When zinc blende cadmium telluride (F$\bar{4}$3m, No. 216) (-1.5% [001] uniaxial strain) is calculated with PBEsol+D3(BJ), the average electron effective mass is 0.06 mₑ. In experiments on unstrained CdTe (F-43m), the electron mass is 0.096 m_e.
We ran PBE on vacancy-ordered double perovskite rubidium hexachlorotitanate (remark: doubtful) and found that its average electron effective mass is 2.51 mₑ.
When rock-salt LiCl (Fm-3m) (+3.6% biaxial strain in the (001) plane, other dimensions held) is calculated with PBEsol, the average electron effective mass is 0.46 mₑ.
When SrSe (strontium selenide) (Fm$\bar{3}$m, No. 225) (in the CaSe lattice) is calculated with PBEsol, the average electron effective mass is 0.31 mₑ.
We ran PBE on wurtzite zinc oxide (P6$_{3}$mc, No. 186) ((0001) biaxial strain, ε = -1.5%) and found that its average electron effective mass is 0.14 mₑ. When unstrained ZnO (hexagonal (C6v), P63mc) is measured, the electron mass is 0.28 m_e (single crystal).
When cubic boron arsenide (F$\bar{4}$3m, No. 216) (P = 12 GPa) is calculated with GFN1-xTB (tight binding), the average electron effective mass is 0.33 mₑ.
We ran PBEsol on T2-MgAl$_{2}$C$_{2}$ (ε$_{biax}$ = +1.6% in the (11$\bar{2}$0) plane, all other strains zero) and found that its average electron effective mass is 0.37 mₑ.
When CaZn$_{2}$P$_{2}$ (P$\bar{3}$m1, No. 164) is calculated with revPBE, the average electron effective mass is 0.34 mₑ.
We ran PBEsol+D3(BJ) on 3C-SiC (F-43m) and found that its average electron effective mass is 0.27 mₑ. In experiments on it, the electron mass is 0.31 m_e (zincblende).
We ran LDA (VWN) on half-Heusler TaCoSn and found that its average electron effective mass is 1.22 mₑ.
When Cs4I3Cl (Im-3m) is calculated with LDA, the average electron effective mass is 0.47 mₑ.
We ran LDA on ScInAlN$_{3}$ (P3m1, No. 156) and found that its average electron effective mass is 0.53 mₑ.
When rutile tin dioxide (P4$_{2}$/mnm, No. 136) is calculated with LDA, the average electron effective mass is 0.19 mₑ. Measurements on SnO2 (P42/mnm) find an electron mass of 0.3 m_e (density-of-states).
We ran PBEsol on fluorite CdF2 (Fm-3m) (+0.8% biaxial strain in the (001) plane) and found that its average electron effective mass is 0.37 mₑ. In experiments on unstrained CdF2 (Fm-3m), the electron mass is 0.4 m_e.
When TiSi$_{3}$C$_{4}$ (P$\bar{4}$m2, No. 115) ((001) biaxial strain, ε = -1%) is calculated with LDA, the average electron effective mass is 0.81 mₑ.
When YScGaN3 (P3m1) (on the lattice of YScInN3) is calculated with LAK, the average electron effective mass is 0.45 mₑ.